Crystal, Space group, System, measured, Functional, Result
Ba4Bi3, "I-43d, no. 220", +1.5% biaxial strain in the (111) plane, -, PBEsol, energy difference ΔE with respect to the unstrained lattice 2.217 meV atom⁻¹; mean biaxial stress (tension positive) 0.588 GPa
AuLi2AsO4, P-42m, -, -, PBE, CBM effective mass 0.36 mₑ
wurtzite GaN, P63mc, +3% biaxial strain in the (0001) plane, unstrained GaN (P63mc): volume = 11.52 Å³/atom (diffraction), SevenNet-l3i5 (machine-learned potential), mean atomic volume 12 Å3/atom
VReS4, "P-3m1, no. 164", +0.5% biaxial strain in the (0001) plane, -, LDA, density of states N(E) averaged over approximately E_F ± 0.4 eV 0.773 states/eV per atom; highest spin moment of any atom 0.001 Bohr magnetons